DFT results

DFT-PBEsol predicts that Ga-I (under an applied pressure of 5 GPa) (remark: doubtful) has a b-axis lattice constant of 7.443 Å. Experiment gives Ga (Cmce) a = 4.521, b = 7.662, c = 4.527 Å (293 K, on the paper's own axes).